DFT results

According to DFT-PBE, cesium hexafluoronickelate(IV) [Fm-3m, No. 225] (remark: without LO-TO splitting) has a top zone-centre optical mode of 592 cm^-1.

At the DFT-r2SCAN level, Ta4GeC3 [P-43m, No. 215] (remark: without LO-TO splitting) shows a top zone-centre optical mode of 671 cm^-1.

At the DFT-PBE level, bismuth antimonate [Cmmm, No. 65] (uniaxial [010] strain of +0.8%) (remark: without LO-TO splitting) shows a top zone-centre optical mode of 663 cm^-1. Experiment gives unstrained BiSbO4 (C2/c) a highest zone-centre phonon of 783 cm⁻¹ (powder, Raman).

At the DFT (LDA) level, In2S3 [R-3m] (+1.5% biaxial strain in the (0001) plane) (remark: without LO-TO splitting) shows a top zone-centre optical mode of 284 cm^-1. Measurements on unstrained In2S3 (beta, I41/amd) find a highest zone-centre phonon of 368 cm⁻¹ (300 K, Raman).

According to DFT-PBEsol, ordered Hf0.75Zr0.25O2 [Pmm2, No. 25] (at 2 GPa) (remark: without LO-TO splitting) has a top zone-centre optical mode of 691 cm^-1.

According to PET-OMAD-S (machine-learned potential), AlCoRuTa [P4mm, No. 99] (+1.5% isotropic strain within the (001) plane) (remark: without LO-TO splitting) has a top zone-centre optical mode of 380 cm^-1.

According to PET-OMat-S (machine-learned potential), WMoO6 [P21] (remark: without LO-TO splitting) has a top zone-centre optical mode of 957 cm^-1.

According to PET-OMat-S (machine-learned potential), α-Ga2O3 [R-3c] (-1% biaxial strain in the (0001) plane) (remark: without LO-TO splitting) has a top zone-centre optical mode of 656 cm^-1. In experiments on Ga2O3 (corundum, R-3c), the highest zone-centre phonon is 686.7 cm⁻¹ (film, Raman scattering).